First-principles data

Compound & Space group & Theory & Result & experiment \\
\hline
rhombohedral CrMn$_4$Co$_{10}$Ge$_5$ & R$\bar{3}$m, rhombohedral & DFT (r2SCAN) & magnetic moment at the Cr site 2.09 μB & - \\
Co2Ir & C2/m & DFT (r2SCAN) & magnetic moment at the Ir site 0.57 μB & - \\
UNpCl6 & R-3 & r2SCAN+U & magnetic moment at the U site 2.72 μB; magnetic moment at the Np site 3.71 μB & - \\
triclinic C$_{22}$H$_{38}$F$_6$MnN$_8$O$_4$P & P$\bar{1}$, triclinic & r2SCAN+rVV10 & magnetic moment at the Mn site 3.26 μB & - \\
trigonal BaHfRuO$_6$ & P312, trigonal & DFT (r2SCAN) & magnetic moment at the Ru site 1.06 μB & - \\
rhombohedral Ce$_3$PuO$_8$ & R$\bar{3}$m, rhombohedral & r2SCAN+U & magnetic moment at the Pu site 3.65 μB & - \\
rhombohedral FeF$_3$·9H$_2$O & R3, rhombohedral & r2SCAN+U+rVV10 & magnetic moment at the Fe site 4.11 μB & - \\
trigonal AcNpTiO$_6$ & P312, trigonal & r2SCAN+U & magnetic moment at the Np site 1.82 μB; magnetic moment at the O site -0.03 μB & - \\
rhombohedral CuMn$_3$O$_8$ & R$\bar{3}$m, rhombohedral & r2SCAN+U+rVV10 & magnetic moment at the Cu site -0.54 μB; magnetic moment at the Mn site 2.67 μB & - \\
C8H12CuN18O6 & P-1 & r2SCAN+rVV10 & magnetic moment at the Cu site 0.68 μB & - \\
FeCo2 & P-3m1 & DFT (r2SCAN) & magnetic moment at the Fe site 3.00 μB & - \\
tetragonal Ca$_5$Ga$_2$Al & I4/mcm, tetragonal & DFT (r2SCAN) & magnetic moment at the Al site -0.05 μB & - \\
tetragonal Mg$_{30}$CoAlO$_{32}$ & P4/mmm, tetragonal & r2SCAN+U & magnetic moment at the Co site 1.84 μB & - \\
Bi6PuO12 & P-1 & r2SCAN+U & magnetic moment at the Pu site 1.89 μB & - \\
monoclinic Li$_2$CeHfSe$_4$ & P2/m, monoclinic & DFT (r2SCAN) & magnetic moment at the Ce site 1.03 μB; magnetic moment at the Hf site 0.05 μB & - \\
rhombohedral ScZr$_2$Zn$_9$ & R$\bar{3}$m, rhombohedral & DFT (r2SCAN) & magnetic moment at the Sc site 0.16 μB; magnetic moment at the Zr site 0.57 μB & - \\
monoclinic RbCuGaF$_6$ & C2, monoclinic & DFT (r2SCAN) & magnetic moment at the Cu site 0.78 μB & - \\
Mn2FeC & P21/c & DFT (r2SCAN) & magnetic moment at the Fe site 1.99 μB & - \\
monoclinic Np$_2$Tc$_3$Si$_4$ & P2$_1$/c, monoclinic & DFT (r2SCAN) & magnetic moment at the Np site 3.40 μB & - \\
La8CuMn7O24 & Pm-3m & r2SCAN+U & magnetic moment at the Cu site -0.61 μB & - \\
monoclinic Rb$_2$NpO$_2$F$_4$ & C2/m, monoclinic & DFT (r2SCAN) & magnetic moment at the Np site 0.80 μB; magnetic moment at the O site -0.03 μB & - \\
cubic Mn$_7$Co & Im$\bar{3}$m, cubic & DFT (r2SCAN) & magnetic moment at the Co site 1.80 μB & - \\
Ag4CuCl7 & Cm & r2SCAN+rVV10 & magnetic moment at the Cu site 0.55 μB & - \\
YbRuIrSi2 & I-4m2 & DFT (r2SCAN) & magnetic moment at the Yb site 0.32 μB & - \\
cubic Fe$_3$Sn & Pm$\bar{3}$m, cubic & DFT (r2SCAN) & magnetic moment at the Fe site 2.81 μB; magnetic moment at the Sn site -0.12 μB & Fe3Sn (P63/mmc): ordered moment = 2.2 μB (for Fe, saturation magnetisation) \\
trigonal RbGdMo$_2$O$_8$ (rubidium gadolinium bis(molybdate)) & P$\bar{3}$m1, trigonal & DFT (r2SCAN) & magnetic moment at the Gd site 6.85 μB & - \\
monoclinic Np(SeO$_3$)$_2$ (neptunium(IV) selenite) & P2$_1$/c, monoclinic & DFT (r2SCAN) & magnetic moment at the Np site 2.62 μB & - \\
monoclinic Ca$_2$GaMoO$_6$ & P2$_1$/c, monoclinic & r2SCAN+U & magnetic moment at the Mo site 0.53 μB & - \\
tetragonal Zr$_6$MnAu & I4/mmm, tetragonal & DFT (r2SCAN) & magnetic moment at the Mn site 3.59 μB & - \\
monoclinic CsAgPuSeS$_2$ & P2$_1$/m, monoclinic & r2SCAN+rVV10 & magnetic moment at the Ag site -0.04 μB; magnetic moment at the Pu site 4.14 μB; magnetic moment at the Se site -0.12 μB & - \\
cubic Cr$_3$Ga & Fm$\bar{3}$m, cubic & DFT (r2SCAN) & magnetic moment at the Ga site -0.04 μB & - \\
trigonal Np$_2$AsN$_2$ & P$\bar{3}$m1, trigonal & DFT (r2SCAN) & magnetic moment at the Np site 2.41 μB; magnetic moment at the As site -0.32 μB; magnetic moment at the N site -0.23 μB & - \\